{"formula": "GeHo2MgO6", "sg": "#14", "xc": "HSE06", "remark": "4f levels left out", "calculated direct gap Eg^dir [eV]": 6.67, "calculated band gap in the presence of spin-orbit coupling [eV]": 6.65}
{"formula": "NdGa3(BO3)4", "sg": "R32", "xc": "HSE06", "remark": "4f levels left out", "calculated direct gap Eg^dir [eV]": 6.80, "calculated band gap in the presence of spin-orbit coupling [eV]": 6.61}
{"formula": "Ag2InGaO4", "sg": "R-3m", "xc": "HSE06", "calculated direct gap Eg^dir [eV]": 2.74}
{"formula": "GaHgSbTe", "sg": "#160", "xc": "HSE06", "calculated direct gap Eg^dir [eV]": 0.15, "calculated band gap in the presence of spin-orbit coupling [eV]": 0.00, "D_calc [g cm⁻³]": 6.76, "ΔE vs. competing phases [meV atom⁻¹]": 11}
{"formula": "double perovskite FeMn2O6Sb", "xc": "r2SCAN+U", "calculated direct gap Eg^dir [eV]": 1.86, "calculated band gap in the presence of spin-orbit coupling [eV]": 1.80}
{"formula": "Ca2Ga2SeS4", "sg": "P-3m1", "xc": "HSE06+D3", "calculated direct gap Eg^dir [eV]": 1.17, "calculated band gap in the presence of spin-orbit coupling [eV]": 1.05, "D_calc [g cm⁻³]": 3.52, "ΔE vs. competing phases [meV atom⁻¹]": 119}
{"formula": "Ag2AlGaO4", "sg": "#164", "xc": "HSE06", "calculated direct gap Eg^dir [eV]": 3.84, "D_calc [g cm⁻³]": 6.78, "ΔE vs. competing phases [meV atom⁻¹]": 9}
{"formula": "InO6Y3", "sg": "#206", "xc": "r2SCAN0", "calculated direct gap Eg^dir [eV]": 5.17, "D_calc [g cm⁻³]": 5.55, "ΔE vs. competing phases [meV atom⁻¹]": 29, "experiment": "Y1.5In0.5O3 (alloy, Ia-3): band gap = 4.7 eV (film, UV-vis transmission)"}
{"formula": "Ag2HgS3SeSi", "sg": "#31", "xc": "HSE06", "calculated direct gap Eg^dir [eV]": 1.42, "D_calc [g cm⁻³]": 5.49, "ΔE vs. competing phases [meV atom⁻¹]": 18}
{"formula": "stannite Cu2GeHgTe4", "sg": "#121", "xc": "HSE06", "calculated direct gap Eg^dir [eV]": 0.42}
{"formula": "double perovskite O6SbScSr2", "sg": "#14", "xc": "HSE06", "calculated direct gap Eg^dir [eV]": 5.80, "calculated band gap in the presence of spin-orbit coupling [eV]": 5.79, "D_calc [g cm⁻³]": 5.61, "ΔE vs. competing phases [meV atom⁻¹]": -83, "experiment": "O6SbScSr2 (tetragonal): density = 5.49 g/cm³"}
{"formula": "AlCdCuS3", "sg": "#8", "xc": "HSE06", "calculated direct gap Eg^dir [eV]": 1.93}
{"formula": "paratellurite (tellurium(IV) oxide)", "xc": "HSE06", "calculated direct gap Eg^dir [eV]": 4.21, "calculated band gap in the presence of spin-orbit coupling [eV]": 4.06, "D_calc [g cm⁻³]": 5.75, "ΔE vs. competing phases [meV atom⁻¹]": 17, "experiment": "smallest direct gap = 3.79 eV (alpha-TeO2 (paratellurite), powder, diffuse reflectance spectroscopy), band gap = 3.69 eV (powder, 295 K, diffuse reflectance), density = 5.9 g/cm³ (paratellurite, single crystal, 293 K)"}
{"formula": "N2NbO2Ta", "sg": "#12", "xc": "r2SCAN", "calculated direct gap Eg^dir [eV]": 2.39}
{"formula": "O2Sb2Se", "sg": "#139", "xc": "HSE06", "calculated direct gap Eg^dir [eV]": 1.55, "calculated band gap in the presence of spin-orbit coupling [eV]": 0.53}
{"formula": "rucklidgeite (Bi2PbTe4)", "sg": "#166", "xc": "HSE06", "calculated direct gap Eg^dir [eV]": 0.80}
{"formula": "AgGaS3Zn", "sg": "#20", "xc": "HSE06", "calculated direct gap Eg^dir [eV]": 2.44}
{"formula": "Ca7W4O19", "sg": "C2/m", "xc": "r2SCANh", "calculated direct gap Eg^dir [eV]": 3.99, "calculated band gap in the presence of spin-orbit coupling [eV]": 3.92, "D_calc [g cm⁻³]": 6.07, "ΔE vs. competing phases [meV atom⁻¹]": 71}
{"formula": "BiO4Y", "sg": "#13", "xc": "HSE06", "calculated direct gap Eg^dir [eV]": 2.22}
{"formula": "inverse spinel nickel gallium oxide", "sg": "#74", "xc": "HSE06", "calculated direct gap Eg^dir [eV]": 3.11, "calculated band gap in the presence of spin-orbit coupling [eV]": 3.10, "experiment": "NiGa2O4 (alloy, Fd-3m): band gap = 3.8 eV (film, spectroscopic ellipsometry)"}
{"formula": "Fe3Mg3O16P4", "sg": "#1", "xc": "HSE06", "calculated direct gap Eg^dir [eV]": 3.91}
{"formula": "Lu2MoO6", "sg": "#15", "xc": "HSE06", "calculated direct gap Eg^dir [eV]": 3.19}
{"formula": "MgN2Ti", "sg": "#13", "xc": "HSE06", "calculated direct gap Eg^dir [eV]": 1.58, "D_calc [g cm⁻³]": 4.29, "ΔE vs. competing phases [meV atom⁻¹]": -122}
{"formula": "Cs2GeSe3", "sg": "C2/m", "xc": "HSE06", "calculated direct gap Eg^dir [eV]": 2.79}